* SrClBr (space group Pm), neutral point defect V_Cl (4-fold site), 24-atom simulation cell: RS-DDH calculated max. energy gap near EF 4.225 eV, calculated electronic gap between occupied and empty levels 2.096 eV, net μ_spin per cell 1 μB, highest spin moment of any atom 0.026 μB
* thortveitite-type In₂Si₂O₇, point defect Ti_In, 1-in-8 replacement: HSE06 substitution energy -3.5 eV
* Y₆As₅Bi(010) slab (space group C2/m), slab thickness = 18.6 Å: MACE-MPA-0 (machine-learned potential) surface energy 1.4 J/m²
* Rb₂Cu₂ZrS₄ (space group P-1), point defect Ba_Rb, 1-in-6 replacement: PBEsol substitution energy -1.1 eV
* KNaZnO₂(001) slab (space group C2/c), slab thickness = 6.7 Å: r2SCAN+rVV10 surface energy 0.7 J/m²
* LaPdTl (space group P31m), neutral N interstitial, 27-atom cell: r2SCAN+SOC electronic DOS in a window of about ±0.4 eV centered on the Fermi energy 0.604 states/eV per atom
* RbAuF₆ (space group R-3): HSE06 cell length a 7.798 angstrom, unit-cell edge length c 7.741 angstrom; vs expt.: a = 7.638 Å (powder X-ray diffraction)
* Ta₄Nb₃V (space group P4/mmm), point defect Pb_Nb (14-fold site), 1-in-12 replacement: r²SCAN cell length a 3.279 angstrom, unit-cell edge length c 13.13 angstrom, mean dopant–neighbour distance over the 14 closest atoms 3.106 angstrom, volume change per atom 0.996 %